Simulation summary

[GGA-PBEsol] Ba2Sr3CaO6 in C2/m, No. 12: formation energy per atom = -2.73 eV/atom
[CHGNet 0.3.0 (machine-learned potential)] beta-NiAl, +1.5% shear strain between [110] and [001]: ΔE vs. the undeformed cell = 0.363 meV/atom, shearing stress = 0.693 GPa
[rVV10] C2H6Zn in P21/c, No. 14, at 1.5 GPa (remark: without LO-TO splitting): highest optical phonon frequency at Γ = 3048 cm^-1
[rVV10] SnS2 in R-3m: V/N = 23.6 Å³ per atom
[optB88-vdW] Mg2CdHg4S7 in R3m, No. 160 (remark: doubtful: it includes the strain energy of another functional's geometry): formation energy per atom = -0.67 eV/atom
[RS-DDH] Cs2AuI in R3m, No. 160: computed electronic band gap = 4.46 eV
[SG4] CaSn2Se3 in Immm, No. 71, +1.5% shear strain between [001] and [010] (remark: doubtful): direction-averaged optical dielectric constant = 18.39, long-wavelength index of refraction (isotropic average) = 4.289
[r²SCAN] ScZnAlO4 in R3m, No. 160, +1.2% uniaxial strain along [0001]: ΔE vs. the undeformed cell = 1.088 meV/atom, stress along the uniaxial loading direction (positive for tension) = 2.841 GPa
[HSE12s] Co2TaSi2 in I4/mmm, No. 139: lowest ω_opt(Γ) (< 0 if imaginary) = 129.3 cm^-1
[HSE] Cs2Li4Br5Cl in I-42m, No. 121, at 1.5 GPa: computed smallest direct gap = 6.097 eV
[PET-OMat-S+D3(BJ) (machine-learned potential)] Al3GaTe2SeS in Cm: formation energy per atom = -0.50 eV/atom
[PET-OMat-S (machine-learned potential)] ZrCoNiSi2 in I-4m2, No. 119, -1% uniaxial strain along [001]: V/N = 13.6 Å³ per atom
[GGA-PBEsol] HfTi3Ga2N2 in P3m1, No. 156: density of states N(E) averaged over approximately E_F ± 0.2 eV = 0.388 states/eV per atom, VRH shear modulus G = 114.9 GPa, Young's modulus E in the Hill approximation = 281.1 GPa, elastic stiffness coefficient c11 = 316.1 GPa, elastic stiffness coefficient c12 = 89.69 GPa, elastic stiffness coefficient c13 = 103.5 GPa
[GGA-PBEsol] CuPd2Sn in Fm-3m, No. 225, on the lattice of HfPd2Sn: lowest ω_opt(Γ) (< 0 if imaginary) = 69.44 cm^-1
[PET-OMat-S (machine-learned potential)] VMn3Sn2C2 in P3m1, No. 156: lowest ω_opt(Γ) (< 0 if imaginary) = 61.96 cm^-1
[GGA-PBEsol] TaVTi4Ga2 in I4/mmm, No. 139, on the lattice of TaVMn4Ga2: computed electronic band gap = 0.00 eV
[HSE06+BSE] ilmenite LiNbO3, +1% biaxial strain in the (11-20) plane: E_b^exc of the direct-exciton ground state = 1.003 eV, photon energy of the first optically allowed exciton resonance = 4.593 eV, n at 589 nm including e–h interaction = 2.191 [experiment: unstrained LiNbO3 (R3c): refractive index = 2.2 (average index)]
[MACE-MPA-0 (machine-learned potential)] pyrochlore Sc2Si2O7 in Fd-3m, -2% biaxial strain in the (111) plane: V/N = 9.2 Å³ per atom [experiment: unstrained Sc2Si2O7 (C2/m): volume = 11.47 Å³/atom (diffraction)]
[vdW-DF-cx] CrB-type MnB: density of states N(E) averaged over approximately E_F ± 0.2 eV = 0.597 states/eV per atom, Fermi velocity averaged over the Fermi surface = 2.710 10⁵ m/s, spin polarisation near the Fermi level = 14.65 %, largest local magnetic moment (spin contribution) = 1.745 μ_B
[GGA-PBEsol] HfWC in P31m, No. 157: elastic stiffness coefficient c33 = 461.5 GPa, elastic stiffness coefficient c44 = 144.6 GPa, polycrystalline Poisson's ratio ν (Hill average) = 0.275, longitudinal sound velocity v_l (polycrystalline) = 5.446 km/s, transverse acoustic velocity v_T in polycrystalline form = 3.035 km/s, Θ_D (elastic) = 420.3 K
[RPA@r2SCAN] Mg2B in P-3m1 (remark: doubtful: it includes the strain energy of another functional's geometry): formation energy per atom = -0.07 eV/atom
[HSE] LaSc3N4 in P-43m: computed electronic band gap = 3.19 eV
[r²SCAN] Mg2STe in I-42d, No. 122: bulk elastic modulus = 48 GPa
[WC] Nb5AlC2 in P-6m2 (remark: doubtful: it includes the strain energy of another functional's geometry): formation energy per atom = -0.43 eV/atom